Simulation summary

When ScLuO$_{3}$ [R$\bar{3}$c] is calculated with GGA-PBEsol, the volume is 13.2 Å3/atom.
When Nb$_{3}$Al$_{3}$C$_{5}$ [P6$_{3}$/mmc] is calculated with GGA-PBE, the electronic density of states near the Fermi level (within about 0.4 eV) is 0.299 states/eV per atom.
We ran rev-vdW-DF2 on Sn2Ge2SSe3 [Pm] (+1.8% shear strain between [010] and [001]) (remark: doubtful) and found that its average electron effective mass is 0.22 m_e.
As measured, CoF2 (P42/mnm) has a volume of 11.68 Å³/atom (293 K, diffraction). When CoF$_{2}$ [P4$_{2}$/mnm] is calculated with r²SCAN, the volume is 11.5 Å3/atom.
We ran LDA on LiInO2 [P4/mmm] (remark: doubtful: it includes the strain energy of another functional's geometry) and found that its formation energy from the elements is -1.65 eV per atom.
When a freestanding sheet of SnSe (+2.25% in-plane biaxial strain) is calculated with LDA, the wavenumber of the lowest-lying optical phonon at the Brillouin zone centre (negative if imaginary) is 47.99 cm^-1.
We ran GGA-PBEsol on ZrNb2MoN4 [P-3m1] (-1% biaxial strain in the (11-20) plane) and found that its lattice strain Δd/d$_{0}$ of the (11$\bar{2}$0) planes is 0.903 %.
When Ge3Si3N8 [R-3m] is calculated with HSE06@PBE, the computed band gap is 3.93 eV.
In the lab, unstrained VAu4 (I4/m) shows an ordered moment of 1 μB (for V, pulsed-field magnetization). When VAu$_{4}$ [I4/m] (under biaxial strain of +1.2% in the (110) plane) is calculated with GGA-PBEsol, the electronic density of states near the Fermi level (within about 0.2 eV) is 0.985 states/eV per atom, the near-E$_{F}$ spin polarization is 68.41 % and the maximum local spin moment is 1.896 Bohr magnetons.
We ran GGA-PBEsol on Li6PAs [P4/mmm] and found that its volume is 14.3 Å3/atom.
We ran MS2 on GePbC$_{2}$ [R3m] and found that its electronic density of states near the Fermi level (within about 0.2 eV) is 0.305 states/eV per atom and its mean magnitude of the group velocity on the Fermi surface is 6.679 10⁵ m/s.
We ran GGA-PBEsol on La2BiAlO6 [C2/m] (remark: doubtful: it includes the strain energy of another functional's geometry) and found that its formation energy from the elements is -2.80 eV per atom.
We ran GGA-PBEsol on CuNi3 [I4/mmm] (at 6 GPa) and found that its electronic density of states near the Fermi level (within about 0.2 eV) is 1.225 states/eV per atom, its mean magnitude of the group velocity on the Fermi surface is 2.155 10⁵ m/s, its near-E$_{F}$ spin polarization is -65.69 % and its maximum local spin moment is 0.501 Bohr magnetons.
In the lab, BN (F-43m) at ambient pressure shows a volume of 5.91 Å³/atom (diffraction). When BN [P-6m2] (at 4 GPa) is calculated with GFN1-xTB (tight binding), the volume is 8.0 Å3/atom.
We ran r²SCAN on AuAgIn$_{2}$Sn$_{6}$ [C2] (remark: doubtful: it includes the strain energy of another functional's geometry) and found that its formation energy from the elements is 0.03 eV per atom.
When Li$_{2}$TaAsO$_{6}$ [P4/m] (lattice parameters set to Li$_{2}$TaNbO$_{6}$ values) is calculated with MS2, the average electron effective mass is 0.30 m_e.
We ran HSE06@PBE on Sr2Pb2O3S [Fmm2] (+0.8% biaxial strain in the (001) plane) and found that its computed band gap is 1.17 eV.
We ran PET-OMat-S (machine-learned potential) on Ga$_{4}$N$_{2}$PAs [Pm] and found that its volume is 16.7 Å3/atom.
When CoRuAl$_{2}$ [P4/mmm] is calculated with GGA-PBEsol, the volume is 12.3 Å3/atom.
We ran MACE-MPA-0 (machine-learned potential) on SnAl$_{2}$GeO$_{6}$ [R3] (+2.4% equibiaxial strain in (0001), other strain components zero) and found that its strain energy is 16.14 meV per atom and its mean biaxial stress (tension positive) is 9.573 GPa.
When YTaO4 (P2/c) at ambient pressure is measured, the volume is 12.25 Å³/atom (diffraction). We ran r²SCAN on YTaO4 [P-4m2] (at 4 GPa) and found that its volume is 11.2 Å3/atom.
We ran MACE-MPA-0 (machine-learned potential) on Y$_{3}$AlO$_{6}$ [Cm] and found that its VRH shear modulus G is 41.33 GPa, its Hill-averaged Young's modulus is 105.0 GPa, its Poisson's ratio ν$_{H}$ in the Hill approximation is 0.271, its longitudinal sound velocity v$_{l}$ (polycrystalline) is 5.501 km s⁻¹, its v$_{t}$ (polycrystal) is 3.086 km s⁻¹ and its Debye temperature from elastic wave velocities is 415.4 K.
When BaCaSn2O6 [P4/mmm] is calculated with SevenNet-0 (machine-learned potential), the wavenumber of the lowest-lying optical phonon at the Brillouin zone centre (negative if imaginary) is -132.3 cm^-1.
When anti-NiAs-type NbN (uniaxially strained by -0.8% along [1$\bar{1}$00]) is calculated with MACE-MPA-0 (machine-learned potential), the strain energy is 0.936 meV per atom and the uniaxial stress (tension positive) is -3.469 GPa.
We ran GGA-PBE on ZrTi2N3 [P-3m1] (+1.5% uniaxial strain along [0001], other dimensions held) and found that its average nearest-neighbor distance ⟨d$_{NN}$⟩ is 2.178 Å, its d$_{min}$(N–first shell) is 2.158 Å and its longest N–X distance (X = first-shell neighbor) is 2.272 Å.
Experiment gives YS (Fm-3m) a volume of 20.65 Å³/atom (diffraction). We ran GGA-PBEsol on rock-salt YS and found that its volume is 20.3 Å3/atom.
We ran r²SCAN on a freestanding sheet of PbO (remark: without LO-TO splitting) and found that its highest Γ-point phonon frequency is 538 cm^-1.
When WGa$_{2}$B$_{2}$ [Imm2] is calculated with RPBE (remark: doubtful), the electronic density of states near the Fermi level (within about 0.2 eV) is 0.073 states/eV per atom.
In experiments on Ge (Fd-3m), the shear modulus is 53 GPa and the Young's modulus is 138 GPa. We ran optB88-vdW on 4H-Ge [P63/mmc] and found that its VRH shear modulus G is 39.01 GPa, its Hill-averaged Young's modulus is 95.41 GPa, its elastic stiffness coefficient c$_{11}$ is 111.4 GPa, its elastic stiffness coefficient c$_{12}$ is 31.92 GPa, its elastic stiffness coefficient c$_{13}$ is 25.86 GPa and its elastic stiffness coefficient c$_{33}$ is 126.7 GPa.
When ScIn$_{2}$YN$_{4}$ [P3m1] (under biaxial strain of -3% in the (11$\bar{2}$0) plane) is calculated with GGA-PBE, the computed band gap is 0.76 eV.
We ran SevenNet-0 (machine-learned potential) on Hf3Mo3C2N4 [P-3m1] and found that its formation energy from the elements is -0.60 eV per atom.
When unstrained ZnS (β, F-43m) is measured, the band gap is 3.6 eV (0 K). When zinc-blende ZnS (under biaxial strain of +1% in the (001) plane) is calculated with HSE06@PBE, the computed band gap is 3.32 eV.